Formula & Space group & Case & Functional & Result & lab value \\
\hline
tantalum trichloride (TaCl$_3$) & C2/m & - & r²SCAN0 & lattice constant a 6.193 Å; lattice constant b 9.841 Å; lattice constant c 6.646 Å; cell angle β 105.65 degrees & - \\
type-IX clathrate Ba$_6$Ge$_{25}$ & - & - & revPBE+D3 & energy of formation -0.33 eV/atom & - \\
CrF3 & R-3c & - & r²SCAN+D4 & lattice constant a 4.894 Å; lattice constant c 13.259 Å & a = 4.98, c = 13.22 Å (trigonal) \\
2H-molybdenum diselenide & - & - & rVV10 & isotropic shear modulus 30.6 GPa; isotropic Young's modulus 76.1 GPa; isotropic Poisson's ratio 0.242; elastic constant C11 160 GPa; elastic constant C12 41.3 GPa; elastic constant C13 14.1 GPa & C11 = 191 GPa (single crystal, micro-Brillouin light scattering), C12 = 49 GPa (single crystal, micro-Brillouin light scattering) \\
A15 trimolybdenum silicide & - & - & PBE & volume 14.8 Å³/atom & volume = 14.64 Å³/atom (diffraction) \\
calcite-type manganese carbonate & - & - & BLYP & energy of formation -1.46 eV/atom & formation enthalpy = -894 kJ/mol (trigonal, 298 K) \\
tantalum nickel sulfide (Ta$_2$NiS$_5$) & Cmcm & - & vdW-DF2 & volume 21.8 Å³/atom & - \\
Rb2ZrF6 & P-3m1 & - & HSE06+D3 & volume 17.0 Å³/atom & volume = 17.60 Å³/atom (diffraction) \\
trigonal cesium bismuth bromide & - & - & revTPSS & volume 41.0 Å³/atom & volume = 38.79 Å³/atom (diffraction) \\
BiRbGeS$_4$ & P2$_1$/c & based on the r²SCAN-rVV10 crystal structure & G0W0 from r²SCAN & calculated least direct gap 3.07 eV & - \\
orthorhombic yttrium orthoaluminate & - & - & BEEF-vdW & elastic constant C33 359 GPa; elastic constant C44 133 GPa; elastic constant C66 155 GPa & - \\
corundum-type Ti2O3 & R-3c & - & r2SCAN & longitudinal speed of sound 8.82 km/s; transverse speed of sound 4.57 km/s; Debye temperature 699 K & longitudinal speed of sound = 8.523 km/s (α-Al2O3 type, 300 K, Hill average of single-crystal constants, ultrasonic pulse), transverse speed of sound = 4.529 km/s (α-Al2O3 type, 300 K, Hill average of single-crystal constants, ultrasonic pulse), Debye temperature = 674 K (calorimetric, specific heat) \\
O'3-NaNiO2 & C2/m & - & BEEF-vdW & lattice constant a 5.524 Å; lattice constant b 2.873 Å; lattice constant c 5.652 Å; cell angle β 111.69 degrees & a = 5.321, b = 2.844, c = 5.582 Å (powder diffraction, on the paper's own axes) \\
hcp hafnium & - & - & vdW-DF3-opt2 & longitudinal speed of sound 3.71 km/s; transverse speed of sound 2.01 km/s; Debye temperature 239 K & longitudinal speed of sound = 3.67 km/s (298 K), transverse speed of sound = 2000 m/s (hcp), Debye temperature = 252 K (compiled low-temperature limit) \\
Ba2BiFeS5 & Pnma & - & LDA & spin moment of Fe 2.98 μB & ordered moment = 3.78 μB (orthorhombic Pnma, for Fe, neutron powder diffraction) \\
BaCuO5Tm2 & Pnma & - & RPBE & energy of formation -2.55 eV/atom & - \\
cubic CaTiO3 & Pm-3m & - & revPBE+D3 & volume 11.5 Å³/atom & CaTiO3 (Pnma): volume = 11.18 Å³/atom (diffraction) \\
ZnBa$_2$Si$_2$O$_7$ & C2/c & - & r²SCANh & energy of formation -3.03 eV/atom & - \\
cubic Laves phase Pt$_2$Nd & - & - & r²SCANh & volume 19.3 Å³/atom & volume = 18.98 Å³/atom (diffraction) \\
rhombohedral B4C & R-3m & - & RPBE & longitudinal speed of sound 13.6 km/s; transverse speed of sound 8.47 km/s; Debye temperature 1412 K & longitudinal speed of sound = 13.49 km/s (ceramic, hot pressed, 99.5% dense, ultrasonic), transverse speed of sound = 8.84 km/s (ceramic, 298 K, ultrasonic), Debye temperature = 1300 K (rhombohedral) \\
CdI2-type iron(II) iodide & - & - & r²SCANh & energy of formation -0.58 eV/atom & formation enthalpy = -27 kcal/mol (298 K) \\
cubic V$_4$GaS$_8$ & - & - & RPBE & elastic constant C33 110 GPa; elastic constant C44 48.7 GPa; elastic constant C66 48.7 GPa & - \\
copper iron sulfide (CuFeS$_2$) & I$\bar{4}$2d & - & AM05 & lattice constant a 5.165 Å; lattice constant c 10.180 Å & a = 5.299, c = 10.434 Å (chalcopyrite) \\
scandium aluminate perovskite & - & - & optB88-vdW & calculated least direct gap 4.78 eV & - \\